compound  space group  case  functional  remark  result  experimental value
orthorhombic Ge₅Si  #44  (100) facet, H-passivated thin film, t = 8.0 Å  HSE06 hybrid DFT  -  theoretical lowest direct band-gap energy E_dir 1.915 eV  -
trigonal Cd₃SSeTe  #156  Cl_S (site 2 of 2), substituted fraction x = 1/6  DFT (PBE)  -  substitutional energy 0.21 eV  -
rhombohedral AsBiGa₂  #160  (112̄0) facet, film thickness 4.2 Å  MACE-MPA-0 (machine-learned potential)  -  specific surface energy 0.31 J m-2  -
ordered Ta₀.₅Nb₀.₅N  -  (010) film, thickness: approx. 12 Å, indexing: ordered cell, substitution: P for outermost N  DFT-LDA  -  WF 5.12 eV  -
wurtzite aluminum nitride  -  (101̄0) facet, film thickness 8.1 Å  DFT-LDA  -  ionization potential (IP) 5.91 eV  AlN (P63mc): ionisation energy = 9.5 eV (air-exposed epitaxial film, unchanged after sputter and anneal, synchrotron ARUPS)
6H-CdI2  P3m1  -  PBE+D3(BJ)  -  volume per atom 35.4 Å^3/atom  CdI2 (R-3m): volume = 35.47 Å³/atom (diffraction)
w-BN  P63mc  -  MACE-MPA-0 (machine-learned potential)  -  formation energy -1.25 eV atom⁻¹  formation enthalpy = -262 kJ/mol (w-BN (wurtzitic), 298 K, derived from measured w-BN to h-BN transformation enthalpy, differential scanning calorimetry)
monoclinic lithium metaborate  -  -  r2SCAN meta-GGA  -  formation energy -2.59 eV atom⁻¹  formation enthalpy = -1032.2 kJ/mol (298.15 K)
rhombohedral ordered Ga₀.₈Al₀.₂As  #160  (112̄0) facet, film thickness 8.1 Å  optB88-vdW  -  theoretical bandgap energy 1.13 eV  Ga0.8Al0.2As (alloy, F-43m): band gap = 1.7 eV (film, host layers of quantum well solar cell)
tetragonal ordered Sc₀.₅In₀.₅N  #123  -  SevenNet-0 (machine-learned potential)  -  volume per atom 12.3 Å^3/atom  -
cubic calcium fluoride  #225  V_F[0], 48-atom supercell  DFT (PBEsol)  -  net spin magnetic moment per cell 1 Bohr magnetons; highest spin moment of any atom 0.030 Bohr magnetons  -
orthorhombic gallium niobate  #65  (010) facet, film thickness 13.4 Å  DFT (PBE)  -  electron affinity (EA) 5.45 eV  -
hexagonal MoSSe  #187  Al_Mo (next to 6 S), substituted fraction x = 1/8  optB88-vdW  doubtful: it includes the strain energy of another functional's geometry  substitutional energy 2.59 eV  -
rhombohedral AgNi  #166  (101̄0) facet, film thickness 4.7 Å  DFT (PBEsol)  -  specific surface energy 1.47 J m-2  -
PtTe  R-3m  -  PET-MAD-S 1.6 (machine-learned potential)  -  volume per atom 23.6 Å^3/atom  volume = 22.65 Å³/atom (diffraction)
cubic zirconium nitride  -  -  DFT (PBEsol)  -  a-axis length 4.555 Å; D_calc 7.397 g cm⁻³; average nearest-neighbor distance ⟨dNN⟩ 2.277 Å; average nearest-neighbor distance around N (CN = 6) 2.277 Å  a = 4.61 Å (rock salt), density = 7.32 g/cm³ (theoretical density)
tetragonal GaInTe₅  #82  -  r2SCAN meta-GGA  -  harmonic average of the effective mass of holes over crystal directions 0.491 m_0  -
rhombohedral ordered AlSe₀.₅S₀.₅  #160  sheet, N = 3 layers  PBEsol+D3  -  theoretical lowest direct band-gap energy E_dir 2.371 eV  -
orthorhombic CoNi₃Si₈  #47  V_Si[0] (next to 1 Co and 3 Ni), 24-site supercell, all Δμ = 0 relative to the elemental phases  DFT-LDA  -  formation enthalpy 1.73 eV  -
rhombohedral ordered PbSe₀.₅Te₀.₅  #166  (112̄0) facet, film thickness 9.0 Å  HSE06 hybrid DFT  -  theoretical lowest direct band-gap energy E_dir 1.585 eV  bulk PbSe0.5Te0.5 (alloy, Fm-3m): band gap = 0.3 eV (300 K, optical gap)
trigonal ordered HfS₀.₅SeTe₀.₅  #156  I_S, substituted fraction x = 1/4  r2SCAN+D3(BJ)  doubtful  electronic density of states near the Fermi level (within about 0.4 eV) 0.222 states/eV per atom  -
CdI2-type GeI2  P-3m1  sheet, 1 layer  DFT (PBE)  -  me* 0.23 m_0  -
HfZrTiSe6  R3  sheet, 1 layer  PBE+D3(BJ)  -  average nearest-neighbor distance ⟨dNN⟩ 2.603 Å; thickness excluding van der Waals radii 3.160 Å; a-axis length 6.344 Å  -
B20 manganese monosilicide  #198  -  BLYP  -  net magnetization 0.47 μB per atom  saturation moment per atom = 0.2 μB (magnetization measurement)